With PET-MAD-S 1.6 (machine-learned potential), we obtain for orthorhombic Ge7C (space group Amm2, no. 38) ((001) biaxial strain, ε = +1.6%) (remark: without LO-TO splitting) an ω_max(Γ) of 533 cm⁻¹.
With r2SCAN meta-GGA, we obtain for trigonal GeSi2C2Sn (space group P3m1, no. 156) (remark: without LO-TO splitting) an ω_max(Γ) of 752 cm⁻¹.
Calculations on InGa3Te2Se2 (space group R3m) (-0.5% biaxial strain in the (0001) plane) with r²SCAN+D3(BJ) (remark: without LO-TO splitting) yield an ω_max(Γ) of 292 cm⁻¹.
With HSE06 hybrid DFT, we obtain for alpha-PbO2-type GeO2 (space group Pbcn) (+3.6% shear strain between [001] and [010]) (remark: without LO-TO splitting) an ω_max(Γ) of 838 cm⁻¹. Measurements on unstrained GeO2 (rutile-type, P42/mnm) find a highest zone-centre phonon of 873 cm⁻¹ (300 K, micro-Raman spectroscopy).
With DFT-LDA, we obtain for trigonal ZrIn2Cl6 (space group P-3m1, no. 164) (remark: without LO-TO splitting) an ω_max(Γ) of 342 cm⁻¹.
With DFT (PBEsol), we obtain for tetragonal PtNb2Zr (space group P42/mmc, no. 131) (remark: without LO-TO splitting) an ω_max(Γ) of 292 cm⁻¹.
With DFT (PBEsol), we obtain for rhombohedral ScLaO2 (space group R-3m, no. 166) (pressure: 12 GPa) (remark: without LO-TO splitting) an ω_max(Γ) of 661 cm⁻¹.
Calculations on Y2PSb (space group P4/mmm) with DFT-LDA (remark: without LO-TO splitting) yield an ω_max(Γ) of 228 cm⁻¹.